Simulation summary

crystal & space group & method & estimated energy of Ce³⁺'s lowest 4f-5d absorption [eV] \\
\hline
cubic B₃LiN₆Sr₄ & Im3̄m, no. 229 & PBEsol ΔSCF, scaled to measurement & 2.79 \\